DFT results

## γ-germanium nitride, neutral Va_{N} center, in the nitrogen-rich limit, using a cell of 28 atoms
DFT-PBE results
remark: doubtful: it includes the strain energy of another functional's geometry
E_form: 2.05 eV

## In6AsSb5 (P3m1)
DFT (r2SCAN) results
lattice constant a: 4.588 Å
cell length c: 22.46 Å

## zinc-blende ZnS
RPBE results
calculated smallest valence-to-conduction band gap at the same k-point: 2.169 eV
expt.: band gap 3.84 eV (β, zincblende)

## SrAs2O6 (P-31m), (11-20) surface, 9.8 Å film
MACE-MPA-0 (machine-learned potential) results
surface energy: 0.80 J/m^2

## MnFeNi (P3m1), (11-20) face, d_slab = 6.1 Å
DFT-PBEsol results
remark: doubtful
average nearest-neighbor distance: 2.287 Å
vertical distance between the film's topmost and bottommost nuclei: 4.724 Å
minimum atomic pair distance r_min: 2.238 Å

## SbTaO4 (Pc)
DFT-PBEsol results
electron effective mass: 1.39 m_e

## A15 Nb3Si (Pm-3n), neutral Va_{Si} center, in the niobium-rich limit, using a cell of 32 atoms
DFT-PBE results
E_form: 3.11 eV

## Ir4Mn3Al (Im-3m), Si_{Mn} center, substituted fraction x = 1/12
DFT (r2SCAN) results
remark: doubtful: it includes the strain energy of another functional's geometry
substitution energy E_sub: -0.94 eV

## Ga2NAs (R3m), (11-20) face, d_slab = 5.4 Å
DFT (LDA) results
VBM depth below vacuum: 5.06 eV

## α-cristobalite silica (P43212), neutral H_{i} center, in the silicon-rich limit, using a cell of 24 atoms
DFT-PBE results
remark: doubtful: it includes the strain energy of another functional's geometry
E_form: 2.81 eV

## PtSTe (P3m1), (11-20) face, d_slab = 5.8 Å
DFT-PBE results
surface energy: 0.70 J/m^2

## FeCoPtNi (Pm)
DFT-PBEsol results
formation energy: -0.05 eV/atom

## CNH6F (R3m), sheet, 3 layers
PET-OMat-S+D3(BJ) (machine-learned potential) results
cleaving energy: 0.35 J/m^2

## Si3GeO8 (P2)
DFT (r2SCAN) results
mh* (harmonic average over directions): 1.060 m_e
ΔH_mix relative to GeO2 (Pbcn) and SiO2 (Pbcn): 13.84 meV/atom

## Ge3Si3N8 (P-6), neutral Ge_{Si} center, relative to the pure elements, supercell of 28 atoms
DFT-PBEsol results
E_form: 2.49 eV

## Ta2O5 (Cmmm), (010) surface, 6.5 Å film
r2SCAN+D3(BJ)-ATM results
VBM depth below vacuum: 5.90 eV

## fluorite-type cobalt disilicide, (111) face, d_slab = 12.4 Å
DFT (r2SCAN) results
work function: 5.17 eV
expt.: CoSi2 (Fm-3m): work function 4.55 eV (polycrystal)

## MgSc2Ga2 (P4/mbm), (100) face, d_slab = 3.6 Å
r2SCAN+rVV10 results
remark: doubtful: it includes the strain energy of another functional's geometry
surface energy: 1.65 J/m^2

## IGZO (R3m), H_{O} center (next to 3 In and 1 Zn), substituted fraction x = 1/16
r2SCAN+D3(BJ)-ATM results
substitution energy E_sub: 5.12 eV

## rock-salt strontium selenide (Fm-3m), (110) face, d_slab = 8.8 Å
LAK results
CBM depth below vacuum: 2.06 eV
expt.: SrSe (Fm-3m): electron affinity 1.77 eV (temperature dependence of conductivity and thermionic emission)

## CdZn3S3Te (P3m1), Cl substituting for Te, 1 in 4
DFT-PBEsol results
substitution energy E_sub: 0.07 eV

## face-centered cubic titanium, (110) face, d_slab = 10.0 Å
DFT-PBE results
average DOS within approximately ±0.2 eV of the Fermi level: 1.617 states/eV per atom

## barium tetrafluorostannate (P4/nmm), free-standing 2D crystal, 1 layer thick
HSE06@PBE results
calculated smallest valence-to-conduction band gap at the same k-point: 5.567 eV

## molybdenum mononitride (P63/mmc)
DFT (LDA) results
average DOS within approximately ±0.2 eV of the Fermi level: 0.395 states/eV per atom